DFT results

hybrid DFT (HSE06) run on Al3B2As5 [R3m], (10-10) in-plane biaxial strain of -1.2% finished: calculated band gap = 1.14 eV
DFT-PBEsol run on CO2 [C2221] finished: calculated band gap = 6.93 eV
DFT-PBEsol run on InAl3P2SbAs [Amm2], at 6 GPa finished: calculated band gap = 0.00 eV
B1WC run on SnInI2Br [Cm] finished: calculated band gap = 2.05 eV
DD-RSH-CAM run on molybdenum dinitride (MoN2) [P63/mmc] finished: calculated band gap = 1.41 eV
hybrid DFT (HSE06) run on A15 trichromium silicide, (001) in-plane biaxial strain of -3.6% finished: calculated band gap = 0.00 eV [experimental value: unstrained Cr3Si (A15, Pm-3n): band gap 0 eV (metallic, no gap)]
SCAN+rVV10 run on Li2RbPBr6 [R-3] finished: calculated band gap = 3.11 eV
hybrid DFT (HSE06) run on CrNb3C4 [Pm-3m], (001)-plane biaxial strain: +2%, cell clamped out of plane finished: calculated band gap = 0.00 eV
DFT-PBEsol run on ReInAl2 [I4/mmm] finished: calculated band gap = 0.00 eV
DFT-PBEsol run on Mg2HgZn5Te8 [P3m1] finished: calculated band gap = 0.64 eV
DFT (r2SCAN) run on InHfTaC [P-6m2], with the lattice vectors of TaNbInC finished: calculated band gap = 0.00 eV
HISS+SOC run on Li3NbO4 [I4/mmm], at 1.5 GPa finished: calculated band gap = 3.32 eV
MN12-SX run on HgRuZr2 [P4/mmm] finished: calculated band gap = 0.00 eV
evGW@r2SCAN run on α-SrSiO3 [C2/c] finished: calculated band gap = 7.90 eV
hybrid DFT (HSE06) run on cesium iodate (CsIO3) [R3m] finished: calculated band gap = 4.30 eV [experimental value: band gap 4.2 eV (powder)]
HSE06+D3(BJ) run on copper(II) selenide (CuSe) [Pmmn], with the lattice vectors of CuTe finished: calculated band gap = 0.00 eV
DFT (r2SCAN) run on ZnHg2Cd2Se5 [Cm], (001) in-plane biaxial strain of -1.5% finished: calculated band gap = 0.35 eV
HISS+SOC run on W2SrO6 [C2/m] finished: calculated band gap = 3.08 eV
DD-r2SCANH run on HgCd4SSe4 [R3m] finished: calculated band gap = 1.15 eV
r2SCAN0 run on Sb4Se4BrCl3 [P3m1], ε_[1-100] = -2.4%, uniaxial finished: calculated band gap = 2.26 eV
optB86b-vdW run on CoVGe [F-43m] finished: calculated band gap = 0.69 eV
DFT (r2SCAN) run on Au2CaGeS2Se2 [C2] finished: calculated band gap = 1.50 eV
r2SCAN+D3(BJ) run on AlAgMg [Cmcm], with the lattice vectors of MgCuAl finished: calculated band gap = 0.00 eV
hybrid DFT (HSE06) run on AgGeTaO5 [C2/c] finished: calculated band gap = 3.96 eV
PBEsol0 run on AlBAs2 [R3m], (0001) in-plane biaxial strain of +1% finished: calculated band gap = 1.76 eV
hybrid DFT (HSE06) run on L12 Ni3Mn, +2% strain along the [001] axis, no transverse cell relaxation finished: calculated band gap = 0.00 eV [experimental value: unstrained Ni3Mn (ordered fcc, Pm-3m): band gap 0 eV (metallic, no gap)]
DFT (r2SCAN) run on post-perovskite calcium stannate finished: calculated band gap = 3.29 eV [experimental value: CaSnO3 (perovskite, Pnma): optical gap 4.44 eV]
HSE12 run on Fe3WSi2 [P4/mmm], +1.5% strain along the [100] axis, no transverse cell relaxation finished: calculated band gap = 0.00 eV
DFT (LDA) run on Tl2H2I3Br [Fmm2], (001) in-plane biaxial strain of -1% finished: calculated band gap = 1.14 eV
HSE03+SOC run on IrTaCa [P4/nmm] finished: calculated band gap = 0.00 eV
HSEsol run on Ga5P3Sb2 [I-4m2] finished: calculated band gap = 1.14 eV
hybrid DFT (HSE06) run on In3P2 [R-3m], on the lattice of In3As2 finished: calculated band gap = 0.00 eV